Simulation summary

- (100) Ga2BeGeN4 surface in Pmn21: r²SCAN surface energy 2.00 J/m²
- Hg3Ni in Fmmm: r²SCAN net magnetic moment 0.00 μB per atom
- Co31CrSi15B in Pm: r²SCAN density 7.67 g/cm³, cohesive energy 4.98 eV/atom, states at Fermi level 0.533 per eV per atom
- WCuRbCs2SeS4 in P21/m: PBEsol density 4.02 g/cm³, energy above competing phases 32 meV/atom
- CoNbP in Pnma: r²SCAN shear modulus 131 GPa, Young's modulus 333 GPa
- normal spinel Ga2MgO4: r²SCAN formation energy -2.37 eV per atom
- NaSr2(SO4)(SeO4)(OH) in P3121: HSE06 calculated band gap 5.28 eV
- ZrMgN2 in I41/amd, neutral nitrogen vacancy, N-rich: PBEsol formation energy 2.27 eV
- π-YBO3: PBEsol ΔSCF, scaled to measurement estimated energy of Ce³⁺'s lowest 4f-5d absorption 3.48 eV
- CaBi2O4 in C2/c: r²SCAN shear modulus 21 GPa, Young's modulus 52 GPa
- SbAs3O6 in P21: r2SCAN+rVV10 density 4.68 g/cm³, energy above competing phases 2 meV/atom, cohesive energy 4.25 eV/atom
- In23BeAg7MgAs16Se16 in P1: HSEsol energy above competing phases 19 meV/atom
- TiTaC2 in I41/amd: r²SCAN formation energy -0.91 eV per atom
- Co9GeSi2 in Pmmn: r²SCAN volume 10.9 Å³ per atom
- Zn11SnTe8Se4 in P1: HSE06 calculated band gap 1.22 eV
- AcCu3 in R-3m: r2SCAN+rVV10 net magnetic moment 0.00 μB per atom